First-principles data

Crystal; Symmetry; Case; observed; Functional; Remark; Result
orthorhombic WNbB; #63; -; -; r2SCAN; -; cell volume per atom 12.9 A^3/atom
CuPt-ordered Ga₂AsP; -; -; -; phonons at Γ and the response to a field (r²SCAN+rVV10); -; "static dielectric constant ε_s (AMSET input) 12.2; effective polar-optical-phonon (POP) energy 43 meV"
Ba2AuBi; Fm-3m; wavelength: 850, thickness: 1500, diameter: 30, bias: 3, gap: HSE06, bands: hse06, electron mobility: 150, hole mobility: 110; -; a photodiode's simulation (drift-diffusion from r²SCAN+rVV10 and HSE06, with an input set by hand); with an input set by hand; "photodiode f_3dB 7.03 GHz; quantum efficiency at a wavelength of 850 nm 100 %; bandwidth-efficiency product (BEP) 7.03 GHz; saturation current density J_sat 799.3 A/cm²"
SrAg4Si2; Cmmm; (131) surface; -; r2SCAN; -; surface formation energy 0.85 J m-2
hexagonal CoTe; #194; -; -; r2SCAN; -; computed bandgap energy 0.00 eV
Fe2CoPt4Cu; P4mm; -; -; r²SCAN+DMFT at 600 K with a fixed double counting, paramagnetic, with an assumed rate for phonons; -; "DMFT resistivity at 600 K 67 μΩ·cm; thermopower at 600 K from DMFT -3.5 μV/K"
pseudobrookite Ti₂CoO₅; -; -; -; r²SCANh; -; "computed E_g^dir 2.53 eV; ρ 4.31 g/cm³; energy relative to the most stable decomposition products -7 meV/atom"
α-BiAsO₄; -; -; -; r2SCAN; -; high-frequency dielectric constant ε_∞ (r2SCAN) 4.56
orthorhombic GaNi₂Y₂; #71; -; -; r2SCAN; -; "London magnetic penetration depth of the defect-free crystal (r2SCAN plus any SOC correction) 59 nm; intrinsic coherence length ξ_0 (r²SCAN, SOC-corrected where applicable) 2050 nm; product λ⟨ω²⟩ of EPC constant and mean square phonon frequency in r2SCAN, with any SOC correction 97 meV²; ω_log (r2SCAN, with any SOC correction) 14.1 meV"
monoclinic CdHg₂S₃; #9; -; -; Boltzmann equation in r²SCAN+rVV10; -; average phonon linewidth-to-frequency ratio at room temperature from the Boltzmann transport equation with r2SCAN 9.54 %
orthorhombic IrScSb; #62; -; -; r²SCAN, with independent particles; -; "k_film(365 nm) 2.41; 365 nm refractive index (RI) of the film 2.86"
hexagonal Ni₅Sc; #191; -; -; r2SCAN; -; K_0 178 GPa
Pr2NiZrO6; P21/c; -; -; r²SCAN+U; -; "ρ 6.74 g/cm³; energy relative to the most stable decomposition products 8 meV/atom"
LaZn2; Imma; -; -; r2SCAN; -; "shear elastic modulus 19 GPa; E-modulus 51 GPa"
cubic ZnY₂O₄; #227; -; -; r²SCANh; -; computed bandgap energy 4.08 eV
rhombohedral Rh₈TmCa₃(0001) slab; #160; -; -; r2SCAN; -; surface formation energy 1.52 J m-2
monoclinic SnLi₂Se₃(001) slab; #9; -; -; r²SCAN+rVV10; -; surface formation energy 0.54 J m-2
L21 AlVFe₂; -; -; -; HSE06; -; computed E_g^dir 1.37 eV
monoclinic NiCa₂TeO₆; #14; -; -; Boltzmann equation in r²SCAN+U; -; "κ_C/(κ_P + κ_C) at room temperature (r2SCAN+U phonon BTE) 8.23 %; mean relative phonon linewidth at room temperature (BTE, r2SCAN+U) 1.89 %"
rhombohedral Ni₃Se₂(112̄3) slab; -; non-spin-polarized; -; r2SCAN; -; surface formation energy 0.79 J m-2
rhombohedral GaSc₃O₆; #148; -; -; Boltzmann equation in r²SCAN; -; "relative coherence contribution to the lattice thermal conductivity at room temperature (BTE, r2SCAN) 6.36 %; lattice thermal conductivity anisotropy ratio κ_max/κ_min at room temperature (BTE, r2SCAN) 1.09; 300 K lattice thermal conductivity (LTC) in the lowest-κ direction from r2SCAN Boltzmann transport calculations 12.03 W/(m K); average phonon linewidth-to-frequency ratio at room temperature from the Boltzmann transport equation with r2SCAN 1.53 %; average κ_L (r2SCAN, 300 K) 12.73 W/(m K)"
cubic Mg₃N₂; #224; -; Mg3N2 (Ia-3): band gap 2.8 eV; HSE06; -; computed bandgap energy 2.21 eV
Ti2V3C5; C2/m; (31-2) surface; -; r2SCAN; -; surface formation energy 1.45 J m-2
hexagonal AlB₂; #191; wavelength: 250, thickness: 10; -; PBEsol, for the best-conducting or the mean polarisation; -; "lowest plasmon energy ħω_p (highest-conductivity or averaged polarization) 2.91 eV; photon energy at which the interband ε_2 reaches 1 for the best-conducting or the mean polarization 3.50 eV"